Computed values

With r2SCAN meta-GGA, we obtain for an orthorhombic CoFeSi(013) slab (Pnma, No. 62) a work function of 4.80 eV. With r2SCAN meta-GGA, we obtain for the (201) surface of BaAu2Zn3 (C2/m) a surface energy of 0.66 J/m². Calculations on cubic CaCd₁₅O₁₆ (Im3̄m, No. 229) with HSE06 hybrid DFT yield a theoretical band gap of 1.08 eV. With r2SCAN+D4, we obtain for leiteite (As₂O₄Zn) a bulk modulus of 37 GPa. Calculations on cubic GaNb₇ (Im3̄m, No. 229) with r2SCAN meta-GGA yield a bulk modulus of 173 GPa. With r2SCAN meta-GGA, we obtain for hexagonal GaPtTh (P6̄2m, No. 189) a density of 12.94 g/cm³, an energy above competing phases of -42 meV/atom, a cohesive energy of 5.96 eV/atom and a states at Fermi level of 0.35 per eV per atom. With r2SCAN meta-GGA, we obtain for a monoclinic AgAlSSe(201̄) slab (Cc, No. 9) a surface energy of 0.49 J/m². With r2SCAN+rVV10, we obtain for orthorhombic CuHg₂Te₃ (Imm2, No. 44) a volume of 30.7 Å³ per atom. Calculations on Sc2SnO2 (I4/mmm) with r2SCAN meta-GGA yield a shear modulus of 33 GPa and a Young's modulus of 87 GPa. With revTPSS, we obtain for hexagonal La₅Sb₃ (P6₃/mcm, No. 193) a volume of 32.4 Å³ per atom. Calculations on an orthorhombic GeSnTb(131) slab (Cmcm, No. 63) with r2SCAN+rVV10 yield a work function of 4.01 eV. In experiments on GaP (P63mc), the band gap is 2.19 eV (nanostructure, film, 10 K, photoluminescence excitation). Calculations on wurtzite GaP with HSE06 hybrid DFT yield a theoretical least direct gap of 2.17 eV and a theoretical band gap with spin-orbit coupling of 2.13 eV.